| formula | symmetry | system | functional | result | measured |
|---|---|---|---|---|---|
| Cs1 H6 In1 Li1 Rb1 | #156 | - | HISS+SOC | calculated energy band gap 3.0 eV | - |
| Au2 Be1 | #139 | - | DFT-r2SCAN | bulk resistivity × MFP, basal plane 8.745 10⁻¹⁶ Ω m²; bulk resistivity × MFP, c direction 8.729 10⁻¹⁶ Ω m² | - |
| Bi1 Mg1 Rb1 | #129 | - | DFT-HSE06 | a 4.972 Å; c-axis lattice parameter 8.757 Å; density 4.890 g cm⁻³; average nearest-neighbor distance ⟨d_NN⟩ 3.260 Å; mean Rb–neighbor distance (13 nearest neighbors) 4.036 Å | - |
| D019 WCo3 | #194 | -2% [0001] uniaxial strain | DFT-PBEsol | mean atomic volume 11 Å^3/atom | unstrained WCo3 (P63/mmc): volume = 11.69 Å³/atom (diffraction) |